Computed values

Compound, Symmetry, System, Method, Remark, Result, experiment
Al2 Hf1 O6 Sn1, No. 123, -, LAK, -, mean electron effective mass 0.57 electron masses, -
Ga2 Se2 Te1, No. 166, -, PBE+D3(BJ), -, density of states within about 0.2 eV of the Fermi level 0.292 states/eV per atom, -
Fe1 In1 Se2, No. 140, -, DFT (LDA), doubtful, formation energy -0.19 eV per atom, -
CaCu5-type LaCo₅, -, biaxially strained by -1% in the (0001) plane, SevenNet-l3i5 (machine-learned potential), -, volume 14.4 Å³ per atom, unstrained LaCo5 (P6/mmm): volume 14.96 Å³/atom (diffraction)